Within GFN1-xTB (tight binding), MoW<sub>3</sub>S<sub>8</sub> (P-6m2, #187) (-4.5% biaxial strain in (0001), no Poisson relaxation) is found to have a theoretical smallest direct gap of 1.826 eV. In the lab, Mo0.25W0.75S2 (alloy, P63/mmc) shows an optical gap of 1.9 eV (1 layer, reflectance contrast at room temperature).
Within GW (G₀W₀@PBE), Zn<sub>2</sub>NI (P3m1, #156) is found to have a theoretical smallest direct gap of 0.752 eV.
Pd3Nb2S8 (Pbam) (-1.5% biaxial strain in the (001) plane) was studied in r2SCANh, where its theoretical smallest direct gap equals 1.475 eV.
tetragonal TiBaO<sub>3</sub> (P4mm, #99) (uniaxially strained by +1% along [001]) was studied in PBE, where its theoretical smallest direct gap equals 2.378 eV. Experimentally, unstrained TiBaO3 (P4mm) has a smallest direct gap of 3.05 eV (298 K, optical absorption).
Pb<sub>2</sub>RbCsI<sub>6</sub> (P4/mmm, #123) was studied in PBE, where its theoretical smallest direct gap equals 1.272 eV.
GaLuO<sub>3</sub> (P3m1, #156) (-2.4% (0001) biaxial strain) was studied in GW (G₀W₀@PBE) (remark: doubtful), where its theoretical smallest direct gap equals 0.297 eV.
wurtzite BN was studied in WC, where its theoretical smallest direct gap equals 8.235 eV. As measured, BN (hexagonal (layered), P63/mmc) has a smallest direct gap of 6.42 eV (film, 300 K, photocurrent excitation spectroscopy).
Ga3PAs2 (Imm2) was studied in HSE03, where its theoretical smallest direct gap equals 1.305 eV.
AlInPAs (Pmm2, #25) (-3% (001) biaxial strain) was studied in PBE, where its theoretical smallest direct gap equals 1.135 eV.
Within HSE06@PBE, ZnMgPI (P3m1, #156) is found to have a theoretical smallest direct gap of 1.729 eV.
anatase HfO<sub>2</sub> (under +2.4% shear between [110] and [001]) was studied in PBEsol, where its theoretical smallest direct gap equals 4.648 eV. In the lab, unstrained HfO2 (monoclinic, P21/c) shows a smallest direct gap of 5.61 eV (powder, 300 K, diffuse reflectance).
Sn<sub>2</sub>TiO<sub>6</sub> (C2, #5) was studied in HSE06, where its theoretical smallest direct gap equals 4.682 eV.
marcasite-type FeP2 (Pnnm) was studied in PBEsol0, where its theoretical smallest direct gap equals 2.502 eV.
Cu2GaAlO4 (P-3m1) was studied in r2SCAN, where its theoretical smallest direct gap equals 2.620 eV.
Sn<sub>2</sub>PbBaO<sub>6</sub> (P4/mmm, #123) was studied in PBE0, where its theoretical smallest direct gap equals 4.213 eV.
Within r2SCAN, Ga2AlP3 (I-4m2) (+2% biaxial strain in the (110) plane) is found to have a theoretical smallest direct gap of 2.077 eV.
Within GW (G₀W₀@PBE), villiaumite (NaF) (uniaxially strained by -1% along [110]) is found to have a theoretical smallest direct gap of 10.38 eV. Measurements on unstrained NaF (Fm-3m) find a band gap of 11.5 eV (approximate).
Within GW (G₀W₀@PBE), TiHfO<sub>4</sub> (I-4m2, #119) (+2% (001) biaxial strain) is found to have a theoretical smallest direct gap of 4.146 eV.
GaY3N4 (P-43m) was studied in HSE06, where its theoretical smallest direct gap equals 1.479 eV.
Within GW (G₀W₀@LDA), TiO<sub>2</sub> (P4<sub>2</sub>/nmc, #137) (fixed HfO<sub>2</sub> cell) is found to have a theoretical smallest direct gap of 3.254 eV. Experiment gives unstrained TiO2 (anatase, I41/amd) a smallest direct gap of 3.5 eV.
Within HSE06, rock-salt LiCl (Fm-3m) is found to have a theoretical smallest direct gap of 7.852 eV. In experiments on LiCl (Fm-3m), the band gap is 9.4 eV (rock salt, mostly low-temperature values).
Within HSE06, zincblende CdS is found to have a theoretical smallest direct gap of 2.213 eV. Measurements on CdS (F-43m) find a band gap of 2.42 eV (sphalerite, 298 K).
SnSSe (P-3m1, #164) was studied in HSE06@PBE, where its theoretical smallest direct gap equals 1.831 eV.
Within HSEsol, SnSi<sub>7</sub>C<sub>8</sub> (P3m1, #156) (+2.4% biaxial strain in (0001), no Poisson relaxation) is found to have a theoretical smallest direct gap of 3.528 eV.